Computed values

Te2Se (space group P1) | PBE | calculated energy band gap 0.38 eV
PtS2 (space group P-3m1), sheet, 4 layers | LDA (VWN) | calculated energy band gap 0.35 eV; vs experiment: PtS2 (P-3m1): optical gap = 1.6 eV (nanostructure, 1 layer)
Mn2As, slab cut parallel to the (100) plane, thickness ≈ 7 Å | PBEsol | calculated energy band gap 0.00 eV
PbSiGe18 (space group Pm) | PBE | calculated energy band gap 0.00 eV
ZrPtS2Se2 (space group Pm), free-standing 2D crystal, 2-layer slab | PBE0@PBE | calculated energy band gap 1.91 eV
wurtzite AlSb, (11-20) face, 8.8 Å slab | HSE06@PBE | calculated energy band gap 1.80 eV; vs experiment: bulk AlSb (F-43m): band gap = 1.63 eV (300 K, bulk)
ordered Ge0.5Si0.5O2 (space group P-42_1m) | HSE06@PBE | calculated energy band gap 4.61 eV
Ga2AlP2As (space group Cm), (010) face, 5.9 Å slab | PBEsol | calculated energy band gap 0.28 eV